ordered BaAgP0.5As0.5 (#187)
functional: PBEsol
remark: doubtful: the gap is so narrow that the bands may be crossed or inverted
calculated direct band gap: 0.191 eV

GeSe, nanosheet, at the lattice parameters of GeTe
functional: LDA
calculated direct band gap: 1.033 eV

SnSi5 (#44)
functional: LDA
calculated direct band gap: 0.481 eV

ZnCdTe2 (P-4m2)
functional: PBE+D3(BJ)
calculated direct band gap: 0.887 eV

Cs2CdPbBr6 (#225), (001)-plane biaxial strain: -1%
functional: LAK
calculated direct band gap: 3.421 eV

ordered Cs0.5Na1.5S (#12)
functional: HSE06
calculated direct band gap: 2.937 eV

W4S7Te (Cm), +1.6% uniaxial strain along [100], other dimensions held
functional: HSE06@PBE
calculated direct band gap: 2.000 eV

SiO2 (#5)
functional: LDA
calculated direct band gap: 6.720 eV
experimental value: SiO2 (P42/mnm): optical gap 8.75 eV (single crystal, 290 K, optical absorption threshold)

CuAlC2O6 (R-3)
functional: r²SCAN
calculated direct band gap: 1.493 eV

CsKTeCl6 (#216), -1% uniaxial deformation along [110]
functional: HSE06@PBE
calculated direct band gap: 3.650 eV

LiHS (Ama2)
functional: PW91
calculated direct band gap: 3.388 eV

ordered ZnSn0.5Ge0.5O3 (#146), (0001) in-plane biaxial strain of -4.5%, no out-of-plane cell relaxation
functional: HSE06@PBE
calculated direct band gap: 3.713 eV

HfGeO4 (#115)
functional: HSE03
calculated direct band gap: 2.340 eV

matlockite PbFCl, P = 1 GPa
functional: HSE06@PBE
calculated direct band gap: 4.508 eV
experimental value: PbFCl (P4/nmm) at ambient pressure: optical gap 4.59 eV (single crystal, transmission edge)

rock-salt LaAs (Fm-3m)
functional: BLYP
remark: doubtful: the gap is so narrow that the bands may be crossed or inverted
calculated direct band gap: 0.400 eV

ZrAsBr, nanosheet, uniaxial strain of +2.4% in the sheet plane, transverse to the shortest primitive vector
functional: PBE0@PBE
calculated direct band gap: 3.086 eV

Pb5CdTe6 (C2/m), +4.5% uniaxial strain along [010], other dimensions held
functional: PBE
calculated direct band gap: 0.936 eV

GaAl2AsSb2 (P3m1)
functional: MS2
calculated direct band gap: 0.826 eV

AgBiPCl (Pmn21), +1.5% uniaxial strain along [100], other dimensions held
functional: PBE
calculated direct band gap: 0.726 eV

cubic perovskite RbPbBr3
functional: GW (G0W0 from PBE)
calculated direct band gap: 2.457 eV

AlB7N8 (#42)
functional: HSE06@PBE
calculated direct band gap: 5.122 eV

ST12 C
functional: GW (G0W0 from PBE)
calculated direct band gap: 6.907 eV
experimental value: C (diamond, Fd-3m): smallest direct gap 7.02 eV (single crystal, 295 K, type IIb, optical)

CdHgZnSe3 (#156), at the lattice parameters of CdHgZnS3
functional: PBE
calculated direct band gap: 0.149 eV

cubic perovskite NaTaO3, -1.5% uniaxial deformation along [001]
functional: HSE06
calculated direct band gap: 4.415 eV
experimental value: unstrained NaTaO3 (perovskite, Pnma): band gap 4.0 eV (approximate)

SnGe3HfSiN8 (#6), -0.75% uniaxial deformation along [100]
functional: PBE0@PBE
calculated direct band gap: 3.499 eV

Nb2O5 (Pbam), +1% uniaxial strain along [010]
functional: r²SCAN
calculated direct band gap: 3.096 eV
experimental value: unstrained Nb2O5 (orthorhombic, Pbam): band gap 3.5 eV

YAlO3 (R-3c)
functional: PBE0
calculated direct band gap: 7.627 eV

HfSiC2 (#156)
functional: HSE06@PBE
calculated direct band gap: 1.458 eV

PbSe, nanosheet
functional: WC
calculated direct band gap: 1.298 eV

LaYAl2O6 (#155)
functional: PBE0@PBE
calculated direct band gap: 7.443 eV

ordered Ga0.75Al0.25N (#6), +1.5% shear, axes [010] and [001]
functional: HSE06@PBE
calculated direct band gap: 3.707 eV
experimental value: Ga0.75Al0.25N (alloy, P63mc): band gap 3.95 eV (film, 106 nm, 300 K, spectroscopic ellipsometry)

InAl2BP4 (#156), +1.5% uniaxial deformation along [0001]
functional: GW (G0W0 from PBE)
calculated direct band gap: 0.844 eV